crystal	space group	case	method	remark	result	lab value
Mg3BN3	P4/mmm	at 10 GPa	PBEsol	-	Poisson's ratio (Hill average) 0.384	-
magnesium cadmium tin telluride (MgCd2Sn2Te5)	I-4m2	-	PBEsol	without LO-TO splitting	highest zone-center phonon frequency 260 cm⁻¹	-
D019 Fe3Sn	-	-0.5% strain applied along the [1-100] axis	PET-OMat-S (machine-learned potential)	-	volume 13.9 Å³ per atom	unstrained Fe3Sn (P63/mmc): volume 13.98 Å³/atom (diffraction)
TiMoSi2C4	P3m1	at 4 GPa	PET-OMat-S (machine-learned potential)	without LO-TO splitting	highest zone-center phonon frequency 783 cm⁻¹	-
AlVO4	C2/m	-	PBEsol	-	volume 11.0 Å³ per atom	-
Li3MoO3F3	R3	-2% biaxial strain in the (0001) plane	HSE06	-	calculated smallest direct gap 5.765 eV	-
tungsten molybdenum nitride (WMo3N4)	P-3m1	-	r2SCAN+SOC	-	density of states within about 0.2 eV of the Fermi level 0.342 states/eV per atom	-
Zr2TiSe4Te2	C2/m	-	HSE06+D3(BJ)	-	formation energy -1.26 eV per atom	-
alpha-oxygen	C2/m	at p = 3 GPa	r2SCAN+D3(BJ)	-	largest spin moment on one atom 0.658 μB	-
scandium indium aluminum nitride (Sc2In2AlN5)	R3m	at p = 8 GPa	vdW-DF	-	volume 11.5 Å³ per atom	-
lanthanum titanium magnesium carbide (LaTi2MgC)	P4/mmm	-	r2SCAN	-	formation energy -0.04 eV per atom	-
intermetallic BaCu2	Fd-3m	at the lattice parameters of BaPd2	HSE06	-	density of states within about 0.2 eV of the Fermi level 0.248 states/eV per atom	-
barium strontium carbide (Ba3SrC8)	C2	-	PBEsol	-	static dielectric constant 10.3	-
intermetallic Zr2Zn2Sn	Cmmm	-	r2SCAN	-	resistivity at 300 K 44.3 μΩ cm	-
intermetallic MgV2Rh3	P4/mmm	-	rSCAN	-	density of states within about 0.2 eV of the Fermi level 0.763 states/eV per atom; spin polarisation near the Fermi level 20.58 %; largest spin moment on one atom 1.023 μB	-
BePb4SSe4	R3m	-	optB86b-vdW	doubtful: it includes the strain energy of another functional's geometry	formation energy -0.38 eV per atom	-
KBaAs	F-43m	-	r2SCAN	-	lattice constant a 7.804 Å; density 3.512 g/cm³; mean distance to the nearest neighbour 3.379 Å; mean distance from As to its 8 nearest neighbours 3.379 Å	-
cadmium mercury zinc selenide (Cd2HgZnSe4)	Pmm2	-	Stillinger-Weber (force field)	-	shear modulus (Hill average) 27.26 GPa; Young's modulus (Hill average) 70.39 GPa; Poisson's ratio (Hill average) 0.291; longitudinal speed of sound in a polycrystal 3.824 km/s; transverse speed of sound in a polycrystal 2.076 km/s; elastic Debye temperature 231.4 K	-
intermetallic Hf3TaPt8	Immm	-	MACE-MPA-0 (machine-learned potential)	-	shear modulus (Hill average) 57.49 GPa; Young's modulus (Hill average) 156.5 GPa; highest zone-centre vibration of the computed cell 146.9 cm⁻¹; Poisson's ratio (Hill average) 0.361; longitudinal speed of sound in a polycrystal 3.803 km/s; transverse speed of sound in a polycrystal 1.773 km/s	-
CdZn4SeTe4	R3m	+2.4% (10-10) biaxial strain, out-of-plane dimension fixed	r2SCAN	-	calculated smallest direct gap 0.658 eV	-
lithium indium niobium oxide (LiIn2NbO6)	R3	-	r2SCAN	-	formation energy -2.24 eV per atom	-
magnesium zinc cadmium sulfide (Mg2Zn2CdS5)	Cm	-	HSE06	-	calculated band gap 3.29 eV	-
CaAuMnSi2	I-4m2	-	HSE06	-	volume 18.7 Å³ per atom	-
Ba5SeS3Te	Cm	-	PET-MAD-S 1.6 (machine-learned potential)	without LO-TO splitting	highest zone-center phonon frequency 203 cm⁻¹	-
Rb3ClBr2	P-3m1	-	WC	-	mean electron effective mass 0.39 electron masses	-
Sc2NbPt6Ni3	C2/m	-	PBEsol+DMFT	-	largest lasting moment of a d shell in the paramagnet 0.130 μB; largest instantaneous moment of a d shell 1.719 μB; mass enhancement of the quasiparticles 1.375	-
lutetium tantalum nitride (LuTaN2)	P6_3/mmc	-	PBEsol	-	density of states within about 0.2 eV of the Fermi level 0.024 states/eV per atom	-
scandium sesquitelluride	R-3	-	PBEsol	-	elastic constant C44 30.71 GPa; Poisson's ratio (Hill average) 0.221; longitudinal speed of sound in a polycrystal 3.654 km/s; transverse speed of sound in a polycrystal 2.187 km/s; elastic Debye temperature 234.8 K	-
Sc2S	P-3m1	+3.6% uniaxial strain along [1-100], other dimensions held	WC	-	lowest optical phonon at the zone centre (negative if imaginary) 167.4 cm⁻¹	-
intermetallic RuRh2Al3	P4/mmm	-	PET-OMat-S (machine-learned potential)	without LO-TO splitting	highest zone-center phonon frequency 372 cm⁻¹	-
TaTi2Si3C6	P3m1	-	rMS-RPBEl	-	formation energy -0.07 eV per atom	-
NbWSiC3	P3m1	+1.6% biaxial strain in the (10-10) plane, other dimensions held	PET-OMat-S (machine-learned potential)	-	energy relative to the unstrained cell 9.767 meV/atom; mean in-plane stress, positive in tension 7.455 GPa	-